DFT results

Calculations on the (100) surface of PdPtGe (I-4m2) (9.9 Å film) with rVV10 yield a density of states within about 0.2 eV of the Fermi level of 0.447 states/eV per atom. With DFT-HSE06, we obtain for the (100) LaBS3 surface (P21/m) (t_film = 5.0 Å) a calculated smallest direct gap of 2.784 eV. Experiment gives bulk LaBS3 (Pna21) a band gap of 2.9 eV (powder, diffuse reflectance). Calculations on Mg2Y2AgAu3 (I4mm) with MACE-MPA-0 (machine-learned potential) yield a bulk modulus of 61 GPa. Calculations on a neutral antimony-on-aluminum antisite (Sb_Al) (site 3 of 6) in Al6AsSb5 (Cm) (vs. pure elements, 48 atoms/cell) with PET-OMat-S (machine-learned potential) yield a formation energy of 1.48 eV. With HSEsol, we obtain for the (100) Zr2Ni2Sn surface (P42/mnm) (t_film = 3.5 Å) a calculated band gap of 0.00 eV. With AM05, we obtain for SrRuTeO6 (P312) (remark: doubtful) a calculated widest gap near the Fermi level of 1.478 eV. Calculations on the (10-10) MgNi2In surface (P63/mmc) (t_film = 7.4 Å) with DFT-HSE06 yield a work function of 4.33 eV. With SevenNet-0 (machine-learned potential), we obtain for YInSe3 (P21/m) a shear modulus (Hill average) of 7.80 GPa, a Young's modulus (Hill average) of 20.44 GPa, a Poisson's ratio (Hill average) of 0.310, a longitudinal speed of sound in a polycrystal of 2.496 km/s, a transverse speed of sound in a polycrystal of 1.310 km/s and an elastic Debye temperature of 137.1 K.